Computed values

compound, symmetry, system, measured, method, remark, result
Ba3NiSb2O9, P63mc, -, -, PBE+U, in its own antiferromagnetic order, net moment 0.00 μB per atom
huntite-type YAl3(BO3)4, -, -, "C11 = 404.7 GPa (295 K, ultrasonic pulse-echo), C12 = 211.4 GPa (295 K, ultrasonic pulse-echo), C13 = 97.5 GPa (295 K, ultrasonic pulse-echo)", PBE, -, isotropic shear modulus 83.6 GPa; isotropic Young's modulus 218 GPa; isotropic Poisson's ratio 0.304; elastic constant C11 381 GPa; elastic constant C12 190 GPa; elastic constant C13 87.3 GPa
aragonite CaCO3, "Pnma, No. 62", -, "refractive index = 1.632 (aragonite, at 589 nm, mean over directions), size of the birefringence = 0.155 (aragonite, at 589 nm, gamma minus alpha)", BLYP, "of the electrons alone, at long wavelengths", refractive index 1.67; birefringence 0.171
Pd(IO3)2, "Pbca, No. 61", -, -, r2SCAN+D4, -, energy of formation -0.34 eV per atom
BeAl2O4, Pnma, -, "bulk modulus = 242 GPa (chrysoberyl, single crystal, isothermal, pressure derivative assumed 4, static compression)", revPBE, -, bulk modulus 204 GPa
magnetoplumbite-type BaFe12O19, -, -, saturation moment per atom = 0.616 μB (M-type magnetoplumbite), PBEsol, -, net moment 0.51 μB per atom
rock-salt RbBr, -, -, "bulk modulus = 13.23 GPa (rocksalt, 298 K, isothermal, from compiled elastic constants)", LDA, -, bulk modulus 18 GPa
pyrite FeS2, Pa-3, -, "C44 = 105.2 GPa (pyrite, single crystal, 298 K)", PBEsol, -, elastic constant C33 458 GPa; elastic constant C44 126 GPa; elastic constant C66 126 GPa
rock-salt PbSe, Fm-3m, -, electronic permittivity = 24 (cubic), revPBE+D3, -, electronic permittivity 21.4
tetragonal NdVO4, -, -, volume = 14.39 Å³/atom (diffraction), B3LYP, -, volume 14.8 Å³ per atom
Na2Ti6O13, C2/m, -, volume = 12.20 Å³/atom (diffraction), r2SCAN0, -, volume 12.0 Å³ per atom
Zn3In2S6, "P3m1, No. 156", -, band gap = 2.8 eV (optical absorption), HSE06, -, calculated least direct gap 0.76 eV
half-Heusler LaPdBi, -, -, -, LAK, -, calculated least direct gap 0.44 eV
Bi2MnTe4, "R-3m, No. 166", -, -, revPBE+D3, D3 may have made this false, elastic constant C33 61.0 GPa; elastic constant C44 37.7 GPa; elastic constant C66 27.6 GPa
rhombohedral CsGeBr3, "R3m, No. 160", -, -, BEEF-vdW, -, calculated band gap 1.81 eV
Bi2ZnB2O7, "Pba2, No. 32", -, -, PBE0, "of the electrons alone, at long wavelengths", refractive index 2.00; birefringence 0.0672
Li2Mo2O5(SeO3)2, "Pmn2_1, No. 31", -, -, r2SCAN0, -, lattice constant a 8.225 Å; lattice constant b 16.578 Å; lattice constant c 19.146 Å
CaGeO3 perovskite, Pnma, -, -, B3LYP, -, calculated least direct gap 3.95 eV
B2 ScAl, "Pm-3m, No. 221", -, -, vdW-DF3-opt2, -, energy of formation -0.47 eV per atom
Ru2Ge3, "P-4c2, No. 116", -, volume = 14.76 Å³/atom (diffraction), MS2, -, volume 14.9 Å³ per atom
skutterudite IrSb3, -, -, volume = 24.73 Å³/atom (diffraction), SCAN, -, volume 24.9 Å³ per atom
Bi4GeTe7, "P-3m1, No. 164", lattice parameters and atomic positions from r2SCAN+rVV10, "band gap = 0.17 eV (layered, alternating Bi2Te3 quintuple and GeBi2Te4 septuple layers, PbBi4Te7 type, single crystal, 23 K, ARPES)", PBE0, -, calculated band gap 1.45 eV
spinel ZnCo2O4, -, -, -, r2SCAN+rVV10, -, highest phonon at Γ with LO-TO splitting 732 cm⁻¹
LaVO4, "P2_1/c, No. 14", -, -, BEEF-vdW, -, calculated least direct gap 3.51 eV
spinel ZnGa2O4, "Fd-3m, No. 227", -, -, SCAN, -, calculated band gap 3.11 eV
TiN, -, -, -, revPBE+D3, "the same as without the splitting, since it is a metal in revPBE+D3", highest phonon at Γ with LO-TO splitting 556 cm⁻¹
RbCaF3, "Pm-3m, No. 221", -, -, r2SCAN+D3, -, elastic constant C33 126 GPa; elastic constant C44 21.0 GPa; elastic constant C66 21.0 GPa
NbSe3, "P2_1/m, No. 11", -, -, HSE06+D3, -, bulk modulus 60 GPa
Y2Mo4O15, "P2_1/c, No. 14", r²SCAN-relaxed geometry, -, G₀W₀@PBE, -, calculated least direct gap 5.69 eV
L21 Pd2MnSn, -, -, saturation moment per atom = 1.05 μB (ground state), revPBE+D3, -, net moment 1.03 μB per atom
chalcopyrite CuGaS2, "I-42d, No. 122", -, -, HSEsol, the highest polar mode's, TO phonon at Γ 376 cm⁻¹
ZrSnS3, Pnma, -, "highest zone-centre phonon = 331.5 cm⁻¹ (single crystal, 5 K, Raman)", "PET-OMAD, harmonic, on a structure that the potential relaxed and DFT didn't", without LO-TO splitting, top optical phonon 329 cm⁻¹